Crystal  Space group  Case  Theory  Remark  Result  observed
CoAl2  Fm-3m  (331) surface, no spin  r2SCAN meta-GGA  -  work function 4.43 eV  -
B$_6$Sb  P$\bar{3}$m1  -  r²SCAN+rVV10  -  magnetic moment 0.00 μB/atom  -
Y$_2$Fe$_3$CoGe$_4$  C222  -  r2SCAN meta-GGA  -  volume 16.5 Å³/atom  -
BiMnSiO$_5$  C2/c  -  r2SCAN meta-GGA  -  formation energy -2.20 eV/atom  -
CsCuTe$_4$  P2$_1$2$_1$2$_1$  -  r²SCAN+rVV10  -  share of the positive part of the expansion at 300 K that modes with a negative Grüneisen parameter cancel, by r2SCAN 0.00 %  -
SrMnF$_6$  R$\bar{3}$  -  r2SCAN meta-GGA  -  calculated least direct gap 3.44 eV  -
CuFeO$_2$  Pna2$_1$  -  r²SCAN+U  -  formation energy -1.18 eV/atom  CuFeO2 (hexagonal): formation enthalpy -513 kJ/mol (298 K)
La$_3$Rh$_2$Pt  C2/c  -  r2SCAN meta-GGA  -  volume 24.2 Å³/atom  -
MnTe$_2$ (111)  Fd$\bar{3}$m  -  r2SCAN meta-GGA  -  work function 4.58 eV  -
Be$_2$O(NO$_3$)$_2$  Pa$\bar{3}$  -  HSE06 hybrid DFT  -  formation energy -0.95 eV/atom  -
Heusler Co$_2$MnSi  -  double counting: fixed, kelvin: 600  r²SCAN+DMFT at 600 K with a fixed double counting, paramagnetic  -  paramagnet's gap by DMFT 0.0 eV; paramagnet's largest lasting local moment along one axis by DMFT 3.20 μB; largest instantaneous local moment along one axis by DMFT 3.45 μB  Co2MnSi (full-Heusler, Fm-3m): band gap 0 eV (metallic, no gap)
SnIr$_2$O$_7$  P2$_1$/c  -  HSE06+D3  -  calculated band gap 1.16 eV  -
MgNiMnO4  Pmma  -  r²SCAN+U  -  largest atomic moment 2.66 μB; magnetisation 0.00 T; lead of parallel spins over the best other order -26 meV per magnetic atom  -
cubic SrVO3  Pm-3m  -  r2SCAN meta-GGA  -  volume 11.3 Å³/atom  volume 11.35 Å³/atom (diffraction)
Co$_2$Ni$_6$Cu$_2$H$_5$  R$\bar{3}$m  -  r2SCAN meta-GGA  the magnetic order is undecided  magnetic moment 0.00 μB/atom  -
LiCa$_2$Cu$_4$FeO$_8$  P$\bar{4}$m2  -  r²SCAN+U  -  shear modulus 66 GPa; Young's modulus 172 GPa  -
RaSnWO$_6$  P312  -  r2SCAN meta-GGA  -  magnetic moment 0.00 μB/atom  -
Sn5Ge4  C2/m  -  r2SCAN meta-GGA  -  formation energy 0.03 eV/atom  -
MnCuZnP$_2$  Cm  -  r²SCAN+rVV10  -  volume 15.5 Å³/atom  -
FeCoAs  F-43m  -  r2SCAN meta-GGA  -  volume 13.8 Å³/atom  -
Ag$_2$InAs  P6$_3$/mmc  -  r²SCAN+rVV10  -  formation energy 0.12 eV/atom  -
Ag2Zn2SiO5  P63  -  r2SCAN meta-GGA  -  volume 13.2 Å³/atom  -
YCo$_3$Ti$_2$N$_4$  C2/m  -  r2SCAN meta-GGA  the magnetic order is undecided  largest atomic moment 2.13 μB; magnetisation 0.52 T; size of the spin polarisation at Fermi level 37 %; lead of parallel spins over the best other order 0.0 meV per magnetic atom  -
CuCo$_3$O$_5$  P3m1  -  r²SCAN+U  -  density 5.77 g/cm³; energy above competing phases 241 meV/atom; states at Fermi level 0.23 per eV per atom  -
NbWCo$_2$  C2/m  -  r2SCAN meta-GGA  -  magnetic moment 0.00 μB/atom  -
SrAlO$_2$F  P1  -  r2SCAN meta-GGA  -  volume 14.3 Å³/atom  -
AgZn2InS4  P3m1  -  r²SCAN+rVV10  -  magnetic moment 0.00 μB/atom  -
SrAuSb  P$\bar{6}$m2  -  r²SCAN+rVV10  -  bulk modulus 57 GPa  -
AgZn$_2$AlO$_4$  I$\bar{4}$2m  -  r2SCAN meta-GGA  -  density 5.65 g/cm³; energy above competing phases 91 meV/atom; cohesive energy 4.41 eV/atom  -
Ga(CO$_3$)F  P$\bar{1}$  -  r²SCAN+rVV10  -  volume 10.5 Å³/atom  -
AgGeAsO$_6$  P312  -  r2SCAN meta-GGA  -  bulk modulus 160 GPa  -
Al2WO6  P42/mnm  -  HSE06 hybrid DFT  -  formation energy -2.66 eV/atom  -